Simulation summary

Calculations on Ba3SrNb2O9 (P-3m1) with HSE06 yield a lattice parameter along the a axis of 5.929 Å and a cell length c of 7.705 Å. With HSE06, we obtain for NaFeF3 (sodium iron trifluoride) (Pnma) a lattice parameter along the a axis of 5.640 Å, a unit-cell edge length b of 8.000 Å, a cell length c of 5.477 Å, a D_calc of 3.651 g/cm^3, a ⟨dNN⟩ of 2.077 Å and a shortest interatomic distance d_min of 1.998 Å. Measurements on NaFeF3 (Pnma) find a = 5.626, b = 7.877, c = 5.456 Å (2 K, neutron powder diffraction, on the paper's own axes). Calculations on rock-salt scandium monoselenide (Fm-3m) with r2SCAN yield a lattice parameter along the a axis of 5.469 Å. As measured, it has a = 5.398 Å (NaCl type, 298 K). Calculations on a Ga_Mg center in MgAg2GeO4 (I-4) (1-in-4 replacement) with r2SCAN yield a lattice parameter along the a axis of 5.101 Å, a cell length c of 8.457 Å, an average distance from the dopant site to its 4 nearest neighbors of 1.849 Å and an atomic volume change ΔΩ/Ω0 of 0.175 %. With r2SCAN, we obtain for a Sb_Se center (next to 6 Ge) in Sn2Ge5Se2Te5 (Cm) (1-in-6 replacement) a lattice parameter along the a axis of 7.798 Å, a unit-cell edge length b of 4.157 Å, a cell length c of 24.64 Å, an average distance from the dopant site to its 6 nearest neighbors of 2.930 Å and an atomic volume change ΔΩ/Ω0 of 0.128 %. Calculations on La2NiGaSi2 (Imm2) with r2SCAN yield a lattice parameter along the a axis of 4.189 Å, a unit-cell edge length b of 4.268 Å, a cell length c of 14.45 Å, a D_calc of 5.943 g/cm^3, a ⟨dNN⟩ of 2.615 Å and a shortest interatomic distance d_min of 2.306 Å. With r2SCAN, we obtain for InBiTe2 (R3m) a lattice parameter along the a axis of 4.458 Å and a cell length c of 24.85 Å. Calculations on CsGdMnSe3 (Cmcm) with PBEsol (remark: not the ground state) yield a lattice parameter along the a axis of 4.187 Å, a unit-cell edge length b of 15.72 Å and a cell length c of 10.99 Å. Experimentally, CsGdMnSe3 (Cmcm) has a = 4.236, b = 15.761, c = 11.138 Å (153 K, diffraction, on the paper's own axes). With r²SCAN+D3(BJ), we obtain for Mo substituting for Ti in TiS3 (P21/m) (1 in 8) a lattice parameter along the a axis of 4.963 Å, a unit-cell edge length b of 3.366 Å, a cell length c of 8.849 Å, an average distance from the dopant site to its 8 nearest neighbors of 2.503 Å and an atomic volume change ΔΩ/Ω0 of -0.419 %. Calculations on ordered Ge0.5Si0.5O2 (P21/c) with r2SCAN yield a lattice parameter along the a axis of 5.104 Å, a unit-cell edge length b of 4.308 Å, a cell length c of 5.104 Å, a D_calc of 5.335 g/cm^3, a ⟨dNN⟩ of 1.783 Å and a β (conventional cell) of 114.0 degrees. Calculations on Ge substituting for N (next to 3 Zr) in Zr3Si3N8 (R3) (1 in 16) with r2SCAN yield a lattice parameter along the a axis of 9.466 Å, a cell length c of 6.710 Å, an average distance from the dopant site to its 3 nearest neighbors of 2.380 Å and an atomic volume change ΔΩ/Ω0 of 4.800 %. Calculations on a Fe_Si center in L12 trinickel silicide (1-in-8 replacement) with r2SCAN yield a lattice parameter along the a axis of 3.471 Å, an average distance from the dopant site to its 12 nearest neighbors of 2.474 Å and an atomic volume change ΔΩ/Ω0 of 0.610 %. Calculations on K4CdCl6 (potassium hexachlorocadmate) (R-3c) with r2SCAN yield a lattice parameter along the a axis of 12.11 Å and a cell length c of 14.93 Å. Measurements on it find a = 11.87, c = 14.95 Å (diffraction). With r2SCAN, we obtain for a Sn_Sb center in Mg2RhCoSb2 (C2/c) (1-in-8 replacement) a lattice parameter along the a axis of 8.554 Å, a unit-cell edge length b of 12.42 Å, a cell length c of 6.010 Å, an average distance from the dopant site to its 10 nearest neighbors of 2.887 Å and an atomic volume change ΔΩ/Ω0 of 0.069 %. With r2SCAN, we obtain for AgRhSnS4 (Imma) a lattice parameter along the a axis of 7.309 Å, a unit-cell edge length b of 7.469 Å and a cell length c of 10.41 Å. Calculations on Ta2CN (Cmc21) with r2SCAN yield a lattice parameter along the a axis of 5.735 Å, a unit-cell edge length b of 5.976 Å, a cell length c of 5.181 Å, a D_calc of 14.51 g/cm^3, a ⟨dNN⟩ of 2.233 Å and a shortest interatomic distance d_min of 2.232 Å.